Calculated properties

At the r2SCAN meta-GGA level, ZnAl3 (Pm-3m) shows a formation energy of 0.04 eV/atom.

According to r2SCAN meta-GGA, Mg16Cr3S19 (R-3m) (remark: the magnetic order is undecided) has a magnetic moment of 0.00 μB/atom.

According to r2SCAN+rVV10, a (10-13)-oriented surface of Ga2S (P6_3/mmc) has a work function of 4.45 eV.

At the r2SCAN meta-GGA level, GaZr2SbO8 (Immm) shows a volume of 11.9 Å³/atom.

At the r2SCAN+rVV10 level, LiTaSe2 (R3m) shows a volume of 17.8 Å³/atom.

According to HSE06 hybrid DFT, ZrO2 (Pbca) has a calculated least direct gap of 5.44 eV. In the lab, ZrO2 (monoclinic, P21/c) shows a smallest direct gap of 5.3 eV (electron energy loss spectroscopy).

According to r2SCAN meta-GGA, Co5Ni7 (Cmmm) has a density of 9.24 g/cm³, an energy above competing phases of 19 meV/atom, a cohesive energy of 4.66 eV/atom and a states at Fermi level of 0.79 per eV per atom.

According to r2SCAN+rVV10, TlBO2 (R-3) has a shear modulus of 8 GPa and a Young's modulus of 21 GPa.

According to an optimally tuned hybrid (PBE-based, with a spin-orbit correction), MgHgTe2 (I-42d) has a calculated excess of the least direct gap over the band gap, by the optimally tuned hybrid of 0.00 eV.

According to r2SCAN meta-GGA, Zr(SeO3)2 (P2_1/c) has an electronic permittivity by r2SCAN of 3.58.

According to isotropic Eliashberg theory in r2SCAN, BeAl3 (Pm-3m) (spin-orbit: if heavy) has a superconducting temperature by isotropic Eliashberg theory in r2SCAN, with any correction for spin-orbit coupling of 5.0 K.

At the r2SCAN meta-GGA level, a (1 0 0)-oriented surface of Hf3Sb2O9 (C2) (remark: perhaps lowered by a distortion) shows a surface energy of 0.57 J/m2.

According to r2SCAN meta-GGA, the (211) surface of CaLaCo2H6 (Fm-3m) has a work function of 2.48 eV.

According to HSE06 hybrid DFT, Zn4W4Mo3N14 (P-6m2) has a calculated band gap of 1.17 eV.

According to HSE06 hybrid DFT, RbBa4Zr4N8F (P4/nmm) has a calculated least direct gap of 0.48 eV.

According to r2SCAN meta-GGA, La5Si3O13 (P6_3/m) has a bulk modulus of 126 GPa.